DFT results

PbGe9 (space group I-4m2), +1% biaxial strain in the (100) plane, other dimensions held / DFT-r2SCAN / computed bandgap 0.00 eV
zirconium triselenide (ZrSe3) (space group P2_1/m), +2.25% shear strain between [010] and [100] / r²SCAN+D3(BJ) / computed bandgap 0.55 eV [experiment: ZrSe3 (P21/m): optical gap 1.1 eV (for indirect transitions, at room temperature, from a Tauc plot of absorption, on a single crystal)]